formula & space group & system & functional & remark & result & expt. \\
\hline
Ba2MgB2O6 & R-3m & - & MACE-MPA-0 (machine-learned potential) & - & volume 13 Å³/atom & volume = 12.38 Å³/atom (diffraction) \\
trigonal HfZrSi$_2$C$_4$ & P3m1, trigonal & - & r2SCAN-L & - & volume 13 Å³/atom & - \\
trigonal indium zinc vanadium fluoride (InZnVF$_6$) & P312, trigonal & spins alternating (10-11) planes & r2SCAN meta-GGA & - & net magnetization 0.0 μB per atom & - \\
PtZrSnSe6 & P312 & - & r2SCAN+rVV10 & - & electron band mass 0.70 m_e & - \\
tetragonal Sr-Pd-Ga-Al compound SrPd$_2$GaAl & I-4m2, tetragonal & - & r2SCAN meta-GGA & - & crystal density 6.533 g/cc; avg. NN distance r$_{NN}$ 2.692 Å; unit-cell parameter a 4.254 Å; c 11.16 Å; average distance from the Pd site to its 5 nearest neighbors 2.592 Å & - \\
Pt2BiSbAs2 & P21 & - & MS2 & - & density of states N(E) averaged over approximately E$_F$ ± 0.4 eV 0.183 states/eV per atom & - \\
cubic Mn-Au compound MnAu & Pm-3m, cubic & - & HSE06 hybrid DFT & - & calculated bandgap 0.0 eV & MnAu (phase not stated): band gap = 0 eV (metallic, no gap) \\
monoclinic Cu$_2$SiSe$_3$ & Cc, monoclinic & - & rSCAN & doubtful: it includes the strain energy of another functional's geometry & heat of formation -0.4 eV atom⁻¹ & - \\
tetragonal lithium mercury gallium telluride (LiHg$_2$GaTe$_4$) & I-4, tetragonal & - & MACE-MPA-0 (machine-learned potential) & - & volume 34 Å³/atom & - \\
tetragonal uranium rhodium silicide URh2Si2 & I4/mmm, No. 139 & - & PBEsol+SOC & - & net magnetization 0.0 μB per atom & - \\
2H-CuAlO2 & P63/mmc & +1.5% biaxial strain in the (10-10) plane, other dimensions held & r2SCAN meta-GGA & - & electron band mass 0.68 m_e & - \\
tetragonal Sr$_2$Ca$_2$Sb$_2$Se & I4/mmm, tetragonal & - & HSE06 hybrid DFT & - & electron band mass 0.29 m_e & - \\